Calculated properties

Crystal	Space group	Case	Method	Remark	Result	experiment
Nb6C5P	P-31m	-	SevenNet-0 (machine-learned potential)	without LO-TO splitting	highest-frequency Γ mode without LO–TO splitting 643 1/cm	-
Hf4Mo	C2/m	-	DFT-PBEsol	-	formation energy from the elements 0.03 eV per atom	-
Au4Cu3	Immm	-	DFT-r2SCAN	-	mean density of states in a window of roughly ±0.2 eV centred on E_F 0.254 states/eV per atom	-
Mn8Sn	I4/mmm	-	DFT-PBEsol	-	cell volume per atom 11.4 Å^3/atom	-
Ag2Bi2ZrO4Se2	I4/mmm	+1.5% biaxial strain in the (001) plane	BEEF-vdW	-	calculated lowest direct band-gap energy E_dir 0.967 eV	-
Sn3Se4	C2/m	-	DFT-PBEsol	-	cell volume per atom 27.3 Å^3/atom	-
Mg2HgCdSe4	P3	-	DFT-PBEsol	-	formation energy from the elements -0.79 eV per atom	-
double perovskite Ba2YSbO6	Fm-3m	+2.25% shear strain between [110] and [001]	mBJ	doubtful	conduction-band effective mass 0.53 m_0	-
BiAs7S12	Pm	-	HSE06+D3(BJ)	-	calculated lowest direct band-gap energy E_dir 1.672 eV	-
Hf2Sn2S7Se	P3m1	-	r2SCAN+D3(BJ)	-	cell volume per atom 23.1 Å^3/atom	-
Sc3Ni2Ag	P4/mmm	-	mBEEF	-	cell volume per atom 17.1 Å^3/atom	-
La2IrIn8	P4/mmm	-1% uniaxial strain along [110]	DFT-r2SCAN	-	cell volume per atom 25.2 Å^3/atom	unstrained La2IrIn8 (P4/mmm): volume 24.79 Å³/atom (293 K, diffraction)
TaNi6Cd	P4/mmm	-2% biaxial strain in the (001) plane	BEEF-vdW	-	reflectance at 589 nm 61.36 %; 589 nm refractive index 3.022; extinction coefficient at 589 nm 3.887; 193 nm refractive index 1.256; extinction coefficient at 193 nm 1.904	-
Cd2AsCl	R3m	-	PET-OMAD-S (machine-learned potential)	-	cell volume per atom 29.0 Å^3/atom	-
C6H11NO5	P1	-	rVV10	-	calculated E_gap 4.66 eV	-
Ca2HgO2Cl2	C2/m	-	MACE-MPA-0+D3(BJ) (machine-learned potential)	-	lowest zone-center optical phonon frequency (negative if imaginary) 57.89 1/cm	-